Compound  Space group  System  lab value  Theory  Calculated Eg (direct) [eV]
CsScS2  P63/mmc, #194  uniaxially strained by -4.5% along [1-100]  -  TPSS  2.464
rock-salt SrO  Fm-3m, #225  under biaxial strain of +2.4% in the (110) plane  unstrained SrO (NaCl type, Fm-3m): smallest direct gap = 5.79 eV (single crystal, 2 K, direct gap at X point)  GGA-PBEsol  3.232
Mg2SnHg3Se3Te3  Cm  on the lattice of Mg2ZnHg3Se3Te3  -  GGA-PBEsol  0.744
Ga3AlSbAs3  Pm, #6  -  -  r²SCAN  0.581
Pb3HgSTe3  R3m  -  -  HSE  1.035
TiAs2O6F2  P-3, #147  -  -  MS1  3.840
NaBiSSe  R3m, #160  -  -  GW (G₀W₀@HSE06)  2.335
α-Si3N4  -  -  optical gap = 5.6 eV (powder, diffuse reflectance edge)  CAM-B3LYP  9.571